GW (G0W0 from r2SCAN) run on wurtzite cadmium sulfide finished: calculated band-gap energy = 2.43 eV; vs experimental value: band gap = 2.4 eV (bulk)
EAM (force field) run on 4H hexagonal silver, -1% [0001] uniaxial strain finished: volume = 17.0 A^3/atom; vs experimental value: unstrained Ag (P63/mmc): volume = 18.04 Å³/atom (diffraction)
PET-OMat-S (machine-learned potential) run on W2RuCo2Si4 (space group P3m1) finished: bulk modulus B = 187 GPa
GFN1-xTB (tight binding) run on Al4P3Bi (space group I-42m) finished: bulk modulus B = 57 GPa
WC run on Ta2CoIrGe2 (space group Pmc2_1), (100) plane strained biaxially by +1.2% (remark: doubtful: the average over energy may be far from the value at the Fermi level itself, and can even change the other way) finished: DOS near EF (about ±0.4 eV) = 0.449 states/eV per atom
rev-vdW-DF2 run on BSe (space group Fmm2) finished: volume = 16.5 A^3/atom
GGA-PBE run on Pr4Ni4CuAs8 (space group Amm2) finished: formation energy = -0.81 eV/atom
r²SCAN run on magnesium selenide (MgSe) (space group R3m) finished: electron band mass = 0.21 m_e
HSE run on PdFe5B2 (space group Immm) (remark: doubtful: it relaxed to a cell whose proportions differ from the given one's by over 8%) finished: calculated band-gap energy = 0.00 eV
PET-OMAD-S (machine-learned potential) run on Ca2Ir4ZnSi3 (space group P-4m2), lattice fixed to that of Ca2Ir4ZnGe3 finished: arithmetic mean of the Voigt and Reuss shear moduli = 46.16 GPa, polycrystalline Young's modulus (Hill) = 122.8 GPa, c11 = 183.2 GPa, c12 = 82.82 GPa, c13 = 95.23 GPa, c33 = 170.0 GPa
r²SCAN run on Ba6Bi3N2 (space group I4/mmm) finished: DOS near EF (about ±0.4 eV) = 1.193 states/eV per atom
r²SCAN run on BaGeV2O8 (space group P-3m1) finished: arithmetic mean of the Voigt and Reuss shear moduli = 39.05 GPa, polycrystalline Young's modulus (Hill) = 101.6 GPa, c11 = 173.2 GPa, c12 = 89.56 GPa, c13 = 43.04 GPa
rev-vdW-DF2 run on magnesium oxide (MgO) (space group Fm-3m) finished: reciprocal of the direction-averaged inverse hole effective mass = 0.867 m_e
HSE06+D3 run on C3Cl3N3 (space group C2/c), P = 8 GPa finished: calculated direct band gap = 4.832 eV
r²SCAN run on CsKTeF6 (space group P312) finished: volume = 23.7 A^3/atom
PET-OMat-S (machine-learned potential) run on Ba2PbAl (space group R3m) finished: volume = 45.0 A^3/atom
MACE-MPA-0 (machine-learned potential) run on LaIn2BiSe4 (space group P2/m) finished: arithmetic mean of the Voigt and Reuss shear moduli = 15.86 GPa, polycrystalline Young's modulus (Hill) = 40.97 GPa, Voigt-Reuss-Hill Poisson ratio ν_VRH = 0.292, longitudinal sound velocity vl (polycrystalline) = 3.025 km s⁻¹, polycrystalline transverse sound velocity = 1.641 km s⁻¹, Debye characteristic temperature from elastic data = 172.6 K
optB88-vdW run on Mo2VSe6 (space group C2/m) (remark: doubtful: it includes the strain energy of another functional's geometry) finished: formation energy = -0.61 eV/atom
HSE run on La2AgAuO4 (space group P-1) finished: calculated direct band gap = 3.007 eV
HSE run on Sr4TeSe3 (space group P4/mmm) finished: calculated band-gap energy = 2.75 eV
GGA-PBEsol run on Ba2PdHg3Ga4 (space group P-4m2) finished: lowest optical phonon frequency at Γ (imaginary shown as negative) = -26.65 cm^-1
GGA-PBEsol run on ZrW2 (space group P6_3/mmc) finished: bulk modulus B = 225 GPa
PET-OMAD-S (machine-learned potential) run on Al2PAs (space group R3m), -1.6% biaxial strain in the (10-10) plane finished: volume = 21.2 A^3/atom
HSE run on Mn7Pd9 (space group I4/mmm) finished: formation energy = -0.72 eV/atom
GGA-PBEsol run on Sr6TaO8 (space group Fm-3m) finished: Voigt-Reuss-Hill Poisson ratio ν_VRH = 0.229, longitudinal sound velocity vl (polycrystalline) = 5.459 km s⁻¹, polycrystalline transverse sound velocity = 3.237 km s⁻¹, Debye characteristic temperature from elastic data = 415.1 K
HSE run on SiSn (space group P-3m1), ε = +2% along [11-20], all other strain components zero finished: E_strained − E_unstrained = 4.192 meV/atom, uniaxial stress (+ tensile, − compressive) = 2.482 GPa
GW (G0W0 from r2SCAN) run on CaGe3Te4 (space group Pm) finished: calculated band-gap energy = 0.79 eV
PET-OMat-S (machine-learned potential) run on RuCu6Pd2 (space group Immm) finished: formation energy = 0.05 eV/atom
EAM (force field) run on CoFe3Ni4 (space group P4/mmm), applied [100]–[001] shear of +3% finished: E_strained − E_unstrained = 3.345 meV/atom, τ = 3.188 GPa
HSE run on ScRhGeAl4 (space group P4/mmm) (remark: without LO-TO splitting) finished: ω_max(Γ) = 370 cm^-1
HSE run on Cs2K3AuO2Te (space group P-4m2), lattice fixed to that of K3Rb2AuO2Te finished: nearest-neighbor distance averaged over all atoms = 2.603 Å, mean bond length between the Cs site and its 2 nearest neighbours = 2.784 Å
rMS-RPBEl run on Ti3Co4Ag (space group R-3m), on the lattice of Ti3Co4Cu finished: DOS near EF (about ±0.2 eV) = 0.745 states/eV per atom